Simulation summary

crystal	space group	system	functional	remark	result	experiment
Zr4GaN2	Cmcm	(131) surface	DFT (r2SCAN)	-	surface energy per unit area 1.9 J/m²	-
Sc2Ni3P4	P-4m2	-	DFT (r2SCAN)	-	average volume per atom 14 Å^3/atom	-
Sc<sub>4</sub>SbS<sub>2</sub>	Cmcm, No. 63	-	r2SCAN+rVV10	-	D<sub>calc</sub> 4.29 g/cm3; formation energy with respect to competing phases 17 meV atom⁻¹; cohesive energy of the solid 5.30 eV/atom; D(E<sub>F</sub>) 0.37 per eV per atom	-
ZnNi2O4	I41/a	-	DFT (r2SCAN)	-	formation energy from the elements -1.3 eV/atom	-
full-Heusler Co<sub>2</sub>ZrSn	-	-	DFT (r2SCAN)	-	rigidity modulus 88 GPa; Young's modulus 222 GPa	-
MgV<sub>2</sub>Mo<sub>2</sub>S<sub>8</sub>(001) surface	Imm2, No. 44	-	DFT (r2SCAN)	-	surface energy per unit area 0.4 J/m²	-
Mg<sub>3</sub>SeS<sub>2</sub>	Immm, No. 71	-	r2SCAN+rVV10	-	average volume per atom 18 Å^3/atom	-
B2 ScRh(221) surface	-	-	DFT (r2SCAN)	-	E<sub>vac</sub> − E<sub>F</sub> 3.4 eV	-
CaAuO<sub>2</sub>	C2/m, No. 12	-	an optimally tuned hybrid (PBE-based, with a spin-orbit correction)	-	calculated E<sub>g</sub>^dir − E<sub>g</sub> (optimally tuned hybrid) 0.13 eV	-
Ga<sub>4</sub>V<sub>2</sub>O<sub>9</sub>	C2/c, No. 15	-	r2SCAN+U	without scattering by spins	BTE-calculated LTC along the a axis at room temperature using r2SCAN+U 8.49 W/(m K); b-axis κ<sub>L</sub> at room temperature from the phonon BTE with r2SCAN+U 7.52 W/(m K); κ<sub>ph</sub> ∥ c (300 K, BTE, r2SCAN with Hubbard U) 9.48 W/(m K); largest eigenvalue of κ<sub>lat</sub> (r2SCAN+U, phonon BTE, T = 300 K) 9.48 W/(m K); orientation-averaged κ<sub>ph</sub> at room temperature with all elements monoisotopic (Boltzmann transport, r2SCAN with a Hubbard U correction) 8.52 W/(m K)	-
Fe<sub>7</sub>PtN<sub>2</sub>	P4/mmm, No. 123	-	Meep, on r2SCAN	-	extinction ratio of the wire grid at 193 nm 18.3 dB; pass-axis transmittance of the wire grid at 193 nm 30 %	-
Sr3(AsO4)2	R-3m	-	DFT (r2SCAN)	-	rigidity modulus 44 GPa; Young's modulus 115 GPa	-
W<sub>3</sub>Ge<sub>4</sub>(114) surface	I4/mmm, No. 139	-	DFT (r2SCAN)	-	surface energy per unit area 1.8 J/m²	-
orthorhombic InS	Pnnm	-	vdW-DF-cx	-	average volume per atom 23 Å^3/atom	volume 23.29 Å³/atom (diffraction)
Cd4TeSe3	Pmm2	-	B3LYP	without LO-TO splitting	highest-frequency Γ mode without LO–TO splitting 174 cm⁻¹	-
Mg<sub>2</sub>HgCdS<sub>4</sub>(001) surface	I-42m, No. 121	-	r2SCAN+rVV10	-	surface energy per unit area 0.8 J/m²	-
Ca3Al	Pnma	-	DFT (r2SCAN)	-	average volume per atom 35 Å^3/atom	-
Rb<sub>2</sub>In<sub>2</sub>As<sub>2</sub>O	C2/m, No. 12	-	r2SCAN+rVV10, harmonic	-	lowest cell-doubling phonon frequency (r2SCAN, negative if imaginary) 28 cm⁻¹; ω<sub>max</sub>(Γ) (r2SCAN, no LO-TO splitting) 591 cm⁻¹; lowest optical phonon frequency ω<sub>opt</sub>(Γ) in r2SCAN (< 0 if imaginary) 64 cm⁻¹; avg. phonon freq. (DFT, r2SCAN) 143 cm⁻¹; zero-point energy (r2SCAN) 26.6 meV atom⁻¹; upper bound of the lowest-frequency phonon gap divided by its lower bound (r²SCAN including dispersion interactions, 1 without a gap) 2.53	-
half-Heusler MgAuSn	F-43m, No. 216	-	Eliashberg theory (on r2SCAN's linear response, with PBEsol's spin-orbit correction)	-	γ (r2SCAN, with SOC correction if any) 3.13 mJ/(mol K²); anisotropic Eliashberg T<sub>c</sub> (r2SCAN, with any spin-orbit correction) 0.0 K; electron-phonon coupling strength from r²SCAN with any correction for spin-orbit interaction 0.32; isotropic Eliashberg T<sub>c</sub> (r2SCAN, SOC-corrected where applicable) 0.0 K; λ⟨ω²⟩ 85.8 meV²; r2SCAN logarithmically averaged phonon energy ħω_log, with the spin-orbit coupling correction if any 12.3 meV	-
L21 Co<sub>2</sub>FeAl	-	-	DFT (r2SCAN)	-	average volume per atom 11 Å^3/atom	-
Cu2GeTe2Se	Cc	-	DFT (r2SCAN)	-	average volume per atom 25 Å^3/atom	-
Cd<sub>5</sub>In<sub>2</sub>Te<sub>8</sub>	I-4m2, No. 119	-	DFT (r2SCAN)	-	average volume per atom 36 Å^3/atom	-
Fe<sub>2</sub>Pt<sub>5</sub>(201) surface	C2/c, No. 15	-	DFT (r2SCAN)	-	E<sub>vac</sub> − E<sub>F</sub> 5.2 eV	-
Al2Te5	C2/m	-	rev-vdW-DF2	-	calculated electronic band gap 0.8 eV	-
praseodymium oxysulphide	P-3m1, No. 164	-	the Bethe-Salpeter equation (on r2SCAN's bands)	-	S<sub>1</sub> exciton binding energy (BSE) 0.422 eV; exciton singlet–triplet splitting 93.3 meV; lowest bright exciton oscillator strength for optimally polarised light 0.4 per nm³; total oscillator strength of the lowest bright exciton 0.29 per nm³; energy spacing from the lowest singlet exciton (S<sub>1</sub>) to the first nondark one 0.000 meV; splitting between the lowest singlet and the lowest bright exciton 0.000 meV	-
Fe5Ir	Cmmm	-	DFT (r2SCAN)	-	net magnetic moment μ 2.4 Bohr magnetons per atom	-
AgGa3As2Se2	P-4m2	-	hybrid DFT (HSE06)	-	calculated direct band gap 0.91 eV; D<sub>calc</sub> 5.39 g/cm3; formation energy with respect to competing phases 17 meV atom⁻¹	-
Al4SiC4	Pnma	temperature: 300, grain: 20	Boltzmann equation in r2SCAN+rVV10	-	direction-averaged lattice contribution to the thermal conductivity at room temperature from Boltzmann transport theory at the r2SCAN level 19.50 W/(m K); average relative linewidth ⟨Γ/ω⟩ at room temperature from the r2SCAN phonon Boltzmann equation 1.53 %; ratio of coherence conductivity κ<sub>c</sub> to total lattice thermal conductivity κ<sub>L</sub> at room temperature (BTE with the r2SCAN functional) 4.02 %; average κ<sub>lat</sub> (r2SCAN+vdW, 300 K, grain size 20 nm) 6.63 W/(m K)	-
bismuth(III) azide	P-1, No. 2	-	hybrid DFT (HSE06)	-	calculated direct band gap 3.06 eV	-
TaV<sub>2</sub>N<sub>3</sub>	C2/m, No. 12	-	DFT (r2SCAN)	-	average volume per atom 10 Å^3/atom	-
Ti<sub>8</sub>C<sub>4</sub>N	R-3m, No. 166	-	DFT (r2SCAN)	-	second-highest principal plasma energy divided by the highest 1; solar absorptance α<sub>s</sub> (flat surface) 48 %; T<sub>vis</sub> (daylight, 200 nm thick film) 0.00 %; plasmonic quality factor −ε<sub>1</sub>/ε<sub>2</sub> at 555 nm 0.00; reflectance R at λ = 555 nm 43 %; ΔR between polarizations at 555 nm 4 points	-
CdAlSbSe	R3m, No. 160	-	r2SCAN+rVV10	-	max. principal κ<sub>L</sub> (300 K, BTE, r2SCAN) 9.37 W/(m K)	-